revPBE gives LuMnO3 (P63cm) a magnetic moment per atom of 0.27 μB per atom.
revPBE predicts that Pb2(VO)3(SeO3)5 (Pnma) (remark: it relaxed far from the starting structure) has a V spin magnetic moment ms of 0.67 Bohr magnetons.
rev-vdW-DF2 predicts that downeyite (SeO2) has a ΔEf of -0.75 eV/atom. As measured, SeO2 (P42/mbc) has a formation enthalpy of -225.4 kJ/mol (tetragonal, 298.15 K).
HSE06 gives α-AlH3 a cell volume per atom of 8.3 Å³ per atom. In experiments on AlH3 (Pnnm), the volume is 9.52 Å³/atom (293 K, diffraction).
optB88-vdW gives vacancy-ordered double perovskite Rb2SnBr6 (Fm-3m) a ΔEf of -1.27 eV/atom.
B3LYP gives WOF4 (P-1) (remark: it relaxed far from the starting structure) a cell volume per atom of 29.4 Å³ per atom. Measurements on WOF4 (C2/m) find a volume of 14.86 Å³/atom (diffraction).
HSE06 predicts that orthorhombic PrScO3 (based on the r2SCAN crystal structure) (remark: 4f levels left out) has a calculated energy band gap of 6.09 eV. Experimentally, it has a band gap of 4.74 eV.
MS2 predicts that Hf2InC MAX phase (P63/mmc) has a unit-cell parameter a of 3.292 angstrom and a lattice parameter c of 14.706 angstrom. When it is measured, a = 3.3, c = 14.73 Å (MAX phase).
r2SCAN gives Ba2CoWO6 (Fm-3m) a ΔEf of -2.62 eV/atom.
PBEsol predicts that B1 LaSb has a ΔEf of -1.25 eV/atom. Experiment gives it a formation enthalpy of -70.8 kcal/mol, or -1.54 eV/atom (NaCl type).
revPBE predicts that L12 PdCu3 has a ΔEf of -0.10 eV/atom.
MS2 predicts that NiSO4 (Cmcm) has a calculated minimum direct band gap of 3.03 eV.